Ir4NiPd3Ge3Si5 (Pm) by GGA-PBEsol → density of electronic states g(E) within roughly 0.4 eV on either side of the Fermi level 0.291 states/eV per atom, enthalpy of mixing ΔH_mix from the Pm end members Ir4Ni4Ge3Si5 and Ir4Pd4Ge3Si5 8.847 meV per atom
TaWN2 (P3m1), Mo substituting for W, 25% Mo by GGA-PBEsol → density of electronic states g(E) within roughly 0.4 eV on either side of the Fermi level 0.604 states/eV per atom
HfZrCN (R3m) by TPSS → density of electronic states g(E) within roughly 0.4 eV on either side of the Fermi level 0.235 states/eV per atom
AgCuAl2 (P2/m), neutral Cu vacancy, 32-atom cell by GGA-PBEsol → density of electronic states g(E) within roughly 0.4 eV on either side of the Fermi level 0.352 states/eV per atom
Mg3Ag5 (C222) by GGA-PBEsol → density of electronic states g(E) within roughly 0.4 eV on either side of the Fermi level 0.286 states/eV per atom
HfZrTiN3 (P3m1), tin replacing hafnium, 1 in every 4 substituted by r2SCAN meta-GGA → density of electronic states g(E) within roughly 0.4 eV on either side of the Fermi level 0.349 states/eV per atom
Ge3C (P3m1), neutral Ge-on-C antisite (site 1 of 2), 32-atom cell by GGA-PBEsol → density of electronic states g(E) within roughly 0.4 eV on either side of the Fermi level 0.147 states/eV per atom
SnSTe (P3m1), arsenic replacing sulfur (site 1 of 2), 1 in every 8 substituted by PBE+D3(BJ) → density of electronic states g(E) within roughly 0.4 eV on either side of the Fermi level 0.403 states/eV per atom
TiSSe (P3m1), Bi substituting for Se (site 3 of 3), 1 in 12 by PBE+D3(BJ) → density of electronic states g(E) within roughly 0.4 eV on either side of the Fermi level 0.368 states/eV per atom
gamma′-TaCo3, scandium replacing tantalum, 1 in every 8 substituted by GGA-PBEsol → density of electronic states g(E) within roughly 0.4 eV on either side of the Fermi level 1.151 states/eV per atom
InBP2 (P3m1), neutral boron-on-phosphorus antisite (3-fold site), supercell size: 36 atoms by r2SCAN meta-GGA → density of electronic states g(E) within roughly 0.4 eV on either side of the Fermi level 0.130 states/eV per atom
hexagonal Ta5Si3 (P63/mcm), neutral interstitial carbon atom, supercell size: 32 atoms by GGA-PBE → density of electronic states g(E) within roughly 0.4 eV on either side of the Fermi level 0.462 states/eV per atom
ZrN (Cmcm), under -1.5% of biaxial strain in the (11-20) plane by r2SCAN meta-GGA → density of electronic states g(E) within roughly 0.4 eV on either side of the Fermi level 0.234 states/eV per atom
AuInO2 (R-3m), nitrogen replacing oxygen, x_N = 7.14% by DFT-LDA → density of electronic states g(E) within roughly 0.4 eV on either side of the Fermi level 0.282 states/eV per atom
SrIrP (P213), arsenic replacing phosphorus, x_As = 12.5% by GGA-PBE → density of electronic states g(E) within roughly 0.4 eV on either side of the Fermi level 0.250 states/eV per atom
alpha-Fe by GGA-PBE → density of electronic states g(E) within roughly 0.4 eV on either side of the Fermi level 0.921 states/eV per atom, spin polarisation of the electronic states near the Fermi level 28.15 %, largest local magnetic moment (spin contribution) 2.279 Bohr magnetons; vs expt.: ordered moment 2.2 μB (for Fe, by neutron scattering)
HfTaAlC (P-3m1), neutral aluminum-on-tantalum antisite, supercell size: 32 atoms by GGA-PBE → density of electronic states g(E) within roughly 0.4 eV on either side of the Fermi level 0.339 states/eV per atom
Hf2VNbN4 (Pmm2) by r2SCAN meta-GGA → density of electronic states g(E) within roughly 0.4 eV on either side of the Fermi level 0.397 states/eV per atom
Si6C5Ge (Pmm2), neutral missing carbon atom (site 1 of 3), supercell size: 48 atoms by r2SCAN meta-GGA → density of electronic states g(E) within roughly 0.4 eV on either side of the Fermi level 0.067 states/eV per atom
PtNiGeSi (Pmn21), lead replacing platinum, 1 in every 8 substituted by GGA-PBEsol → density of electronic states g(E) within roughly 0.4 eV on either side of the Fermi level 0.358 states/eV per atom
TaSiC2 (P3m1), N substituting for C (site 1 of 6), 1 in 24 by r2SCAN+D3(BJ)-ATM → density of electronic states g(E) within roughly 0.4 eV on either side of the Fermi level 0.144 states/eV per atom
AlBP2 (C2/m), sulfur replacing phosphorus (next to 1 Al, 2 B and 1 P), 1 in every 24 substituted by r2SCAN+rVV10 → density of electronic states g(E) within roughly 0.4 eV on either side of the Fermi level 0.084 states/eV per atom
PbSnPCl (R3m) by r2SCAN+rVV10 → density of electronic states g(E) within roughly 0.4 eV on either side of the Fermi level 0.067 states/eV per atom
fluorite-type CoSi2 (Fm-3m), neutral cobalt-on-silicon antisite, supercell size: 48 atoms by r2SCAN meta-GGA → density of electronic states g(E) within roughly 0.4 eV on either side of the Fermi level 0.370 states/eV per atom, spin polarisation of the electronic states near the Fermi level -1.80 %, M_tot per cell 2.548 Bohr magnetons, largest local magnetic moment (spin contribution) 1.819 Bohr magnetons